First-principles data

Compound & Symmetry & System & Theory & Remark & Heat of formation [eV atom⁻¹] & measured \\
\hline
cubic Ti$_6$SnPb & Pm-3, cubic & superlattice with a 1 + 1 repeat & DFT (LDA) & doubtful: it includes the strain energy of another functional's geometry & -0.24 & - \\
hexagonal HfNbCS & P-6m2, hexagonal & - & WC & doubtful: it includes the strain energy of another functional's geometry & -1.19 & - \\
monoclinic ordered KAlSe$_{0.5}$S$_{1.5}$ & Cm, monoclinic & - & AM05 & doubtful: it includes the strain energy of another functional's geometry & -1.07 & - \\
Cr3Si-type Mo$_3$Pt & - & - & DFT (r2SCAN) & - & -0.11 & - \\
orthorhombic Ta$_6$WIr$_5$ & Cmmm, orthorhombic & - & PBEsol+SOC & doubtful: it includes the strain energy of another functional's geometry & -0.41 & - \\
monoclinic Ti$_2$TaNbC$_3$ & P2$_1$/m, monoclinic & superlattice with a 2 + 2 repeat & DFT-PBEsol & - & -0.80 & - \\
cubic PtMg$_3$ & Pm-3m, cubic & - & DFT (r2SCAN) & - & -0.51 & PtMg3 (P63cm): formation enthalpy = -215.6 kJ/mol, or -0.5586 eV/atom (powder, 298 K, solution calorimetry) \\
trigonal ordered K$_{0.5}$Na$_{0.5}$CdBi & P-3m1, trigonal & - & BEEF-vdW & doubtful: it includes the strain energy of another functional's geometry & -0.27 & - \\
NbN & P-62m & - & hybrid DFT (HSE06) & doubtful: it includes the strain energy of another functional's geometry & -1.34 & NbN (phase not stated): formation enthalpy = -56.2 kcal/mol (298 K) \\
tetragonal La$_2$Pt$_2$CuAuZn$_4$ & P-4m2, tetragonal & superlattice with a 1 + 1 repeat & DFT-PBEsol & - & -0.59 & - \\
monoclinic Fe$_3$CoPd$_2$ & P2/m, monoclinic & - & DFT (r2SCAN) & doubtful: it includes the strain energy of another functional's geometry & -0.09 & - \\
orthorhombic V$_2$RuPt & Pmmm, orthorhombic & superlattice with a 4 + 4 repeat & DFT-PBEsol & - & -0.33 & - \\